Within r2SCAN, Sr4ZnO5 [No. 164] is found to have a formation enthalpy of -2.58 eV/atom.
Within r2SCAN+U, LaMn3V4O12 [Im-3] is found to have a calculated density of 5.54 g/cm^3 and a signed distance to the hull of all other phases (positive above) of 27 meV/atom.
LiOH·H2O [No. 12] was studied in HSE06, where its theoretical E_gap equals 6.80 eV.
Within HSE06, MnOs2O6 [No. 136] (remark: the magnetic order is undecided) is found to have a net spin moment of 0.06 μB per atom.
Within r2SCAN, CsKCoH3 [No. 2] is found to have an average volume per atom of 27.4 Å^3/atom.
Within G₀W₀@HSE06, CuHgO2 [No. 12] (start: HSE06) is found to have a QP energy gap Eg from HSE06-based G0W0 of 2.70 eV, a G0W0/HSE06 lowest spin-allowed direct bandgap of 2.73 eV, a splitting between majority- and minority-spin conduction band edges in HSE06-based G0W0 of 0.00 eV and an energy separation between spin-up and spin-down valence band maxima from one-shot GW on HSE06 of 0.00 eV.
MnAlSi2 [No. 63] was studied in r2SCAN (remark: the magnetic order is undecided), where its largest atomic magnetic moment equals 2.18 μ_B, its μ0M equals 0.00 T, its absolute spin polarisation at the Fermi level equals 0.00 % and its lowest energy among non-FM spin configurations, referenced to FM equals -1 meV per magnetic atom.
Within r2SCAN+rVV10, FeTiAsSe2 [No. 10] is found to have a net spin moment of 0.20 μB per atom.
Within r2SCAN+rVV10, CsCu2F6 [No. 141] is found to have a formation enthalpy of -2.17 eV/atom.
Within r2SCAN, CrNiAg2 [No. 99] is found to have a formation enthalpy of 0.07 eV/atom.
The (11-20) surface of SrLuMgZr2N5 [R3m] was studied in r2SCAN, where its surface energy per unit area equals 2.13 J/m2.
Nb5CuB3 [No. 2] was studied in r2SCAN, where its average volume per atom equals 13.0 Å^3/atom.
tetragonal CsN3 [No. 140] (without spin polarization) was studied in r2SCAN, where its formation enthalpy equals -0.19 eV/atom. Experiment gives CsN3 (I4/mcm) a formation enthalpy of -19.66 kJ/mol (298.15 K, National Bureau of Standards evaluation of thermochemical measurements).
Within r2SCAN, a (1 0 0) slab of linzhiite (FeSi2) is found to have a work function φ of 4.46 eV. As measured, FeSi2 (Cmce) has a work function of 4.7 eV (film, ultraviolet photoelectron spectroscopy).
A (1 1 1) slab of Ca(BrO3)2 [No. 43] was studied in r2SCAN, where its surface energy per unit area equals 0.35 J/m2.
Within a photovoltaic cell's simulation (drift-diffusion, with HSE06's gap and AMSET on r2SCAN's bands), Cu2MgGeSe4 [No. 7] (light: sun, lifetime: 1, gap: HSE06, bands: semilocal) is found to have a solar-to-electric conversion efficiency of 18.3 %, a Voc (solar illumination) of 0.71 V, a short-circuit current density Jsc normalized to solar irradiance of 333 mA/W and a solar cell fill factor in sunlight of 77 %.
Mg5Be7As8 [P21/m] was studied in diffusion Monte Carlo on cohesion (with LDA's fixed nodes), where its DMC atomization energy per atom equals 3.15 eV/atom.
TiV2Ge [No. 131] was studied in r2SCAN, where its formation enthalpy equals -0.37 eV/atom.
Within r2SCAN+U, SrTi4V3O12 [No. 12] is found to have a calculated density of 4.39 g/cm^3 and a signed distance to the hull of all other phases (positive above) of 58 meV/atom.
Within r2SCAN, Mn2Co [No. 74] is found to have a modulus of rigidity of 85 GPa and an elastic modulus of 208 GPa.
Within r2SCAN, Pm3Ag2 [P4/mmm] (remark: 4f moments left out) is found to have a net spin moment of 0.00 μB per atom.
A (0 0 1) slab of V2Fe2C3 [No. 12] was studied in r2SCAN, where its work function φ equals 4.01 eV.
Al2RuVO6 [No. 1] was studied in r2SCAN+U, where its net spin moment equals 0.10 μB per atom.
Rh2SiSe5 [No. 58] was studied in r2SCAN+rVV10, where its formation enthalpy equals -0.33 eV/atom.